Computed values

DFT-PBE run on monoclinic Co1 Ni3 Si4 (Pm, #6), biaxial ε∥ = +4.5%, (010) plane finished: DOS within ~0.2 eV of EF = 0.373 states/eV per atom, strain energy Es = 17.59 meV/atom, mean in-plane stress σ∥ (positive = tensile) = 5.439 GPa
DFT-PBEsol run on cubic Ga3 Li1 (Pm-3m, #221) finished: DOS within ~0.2 eV of EF = 0.347 states/eV per atom, Hill shear modulus = 23.22 GPa, E_Hill = 61.16 GPa, elastic constant C11 = 91.87 GPa, elastic constant C12 = 37.69 GPa, elastic constant C44 = 20.94 GPa
DFT-PBEsol run on cubic niobium monocarbide, at a pressure of 4.5 GPa finished: DOS within ~0.2 eV of EF = 0.354 states/eV per atom, Fermi-surface average of vF = 8.299 10⁵ m/s
SCAN run on tetragonal Ga2 Li2 Sr1 (I4/mmm, #139), biaxial ε∥ = +3%, (001) plane finished: DOS within ~0.2 eV of EF = 0.302 states/eV per atom, strain energy Es = 6.560 meV/atom, mean in-plane stress σ∥ (positive = tensile) = 1.623 GPa
DFT-r2SCAN run on cubic Mn1 Pb1 (P213, #198) finished: DOS within ~0.2 eV of EF = 0.645 states/eV per atom, near-EF spin polarization = -42.29 %, largest atomic spin magnetic moment = 3.799 Bohr magnetons
DFT-PBE run on orthorhombic C1 Mo1 N1 Ta1 (Pmm2, #25) finished: DOS within ~0.2 eV of EF = 0.116 states/eV per atom
DFT-PBEsol run on monoclinic Ag1 Ir1 Ru2 (C2/m, #12) finished: DOS within ~0.2 eV of EF = 1.329 states/eV per atom, Fermi-surface average of vF = 3.002 10⁵ m/s, Drude ħω_p (rms average over x, y and z) = 5.471 eV, ρ × λ (directional average) = 6.417 10⁻¹⁶ Ω m²
DFT (LDA) run on Ti2SiSn (Pmmm), on the lattice of Ti2SiGe finished: DOS within ~0.2 eV of EF = 0.602 states/eV per atom
DFT-r2SCAN run on CdSbSnBr (Pmmn) finished: DOS within ~0.2 eV of EF = 0.243 states/eV per atom
DFT (LDA) run on monoclinic Co1 Ge1 Ir1 Si1 (P21, #4), ε_[001] = +2%, uniaxial (remark: doubtful: the average over energy may be far from the value at the Fermi level itself, and can even change the other way) finished: DOS within ~0.2 eV of EF = 0.342 states/eV per atom
DFT-r2SCAN run on L12 HfRh3 finished: DOS within ~0.2 eV of EF = 0.787 states/eV per atom, Fermi-surface average of vF = 4.710 10⁵ m/s, m.p. = 2222 K [measured: melting point = 2278 K (quoted from Okamoto's review of the experimental Hf-Rh phase diagram)]
vdW-DF-cx run on TiTaSiGe (Pmmm), -4.5% biaxial strain in the (001) plane, other dimensions held (remark: doubtful: the average over energy may be far from the value at the Fermi level itself, and can even change the other way) finished: DOS within ~0.2 eV of EF = 0.471 states/eV per atom